zinc monosulfide (ZnS) in R3m / DSH+SOC / calculated E_g: 4.00 eV [experiment: ZnS (sphalerite, F-43m): band gap = 3.6 eV (at Γ)]
carborundum (SiC) in Pnnm / evGW@r2SCAN / calculated E_g: 1.10 eV [experiment: SiC (6H, P63mc): band gap = 2.86 eV (298 K, indirect)]
LaLiSTe in R-3m, -0.75% biaxial strain in the (10-10) plane / HSE12s / calculated E_g: 2.80 eV
MoW3S4Se4 in P1 / r2SCAN+rVV10 / calculated E_g: 1.08 eV
Sn3SSe2 in C2/m, on the lattice of Pb3SSe2 / HISS+SOC (remark: doubtful: so small a gap may close between the k-points) / calculated E_g: 0.08 eV
CHfNb in Pmn2_1 / r2SCAN+SOC / calculated E_g: 0.00 eV
zinc silicon diphosphide (ZnSiP2) in P-4m2 / HSE / calculated E_g: 1.49 eV [experiment: ZnSiP2 (I-42d): band gap = 2.07 eV (experimental pseudodirect gap quoted from Landolt-Börnstein)]
AuPrSi in P6_3mc / GGA-PBEsol / calculated E_g: 0.00 eV
stannite-type Cu2GeTe4Zn, +1.5% uniaxial strain along [100] / r²SCAN / calculated E_g: 0.00 eV
wurtzite ZnO in P63mc / r²SCAN / calculated E_g: 1.24 eV [experiment: band gap = 3.37 eV (wurtzite)]
GaIn4N5 in I-4 / r2SCAN+SOC / calculated E_g: 0.19 eV [experiment: Ga0.2In0.8N (alloy, P63mc): band gap = 0.98 eV (film, 10 K, photoluminescence)]
GeHf2 in I4/mcm, +4.5% uniaxial strain along [100] / WC / calculated E_g: 0.00 eV [experiment: unstrained GeHf2 (I4/mcm): band gap = 0 eV (metallic, no gap)]
Sn3S5Se in P3m1 / HSE06+D3(BJ) / calculated E_g: 0.61 eV
Ga6SSe5 in P3m1, at 1.5 GPa / HISS / calculated E_g: 2.01 eV
Al4Cu5Hf in P4/mmm / GGA-PBEsol / calculated E_g: 0.00 eV
rock-salt strontium monoxide, -2.4% uniaxial strain along [111], other dimensions held / HSE / calculated E_g: 4.75 eV [experiment: unstrained SrO (Fm-3m): band gap = 5.8 eV]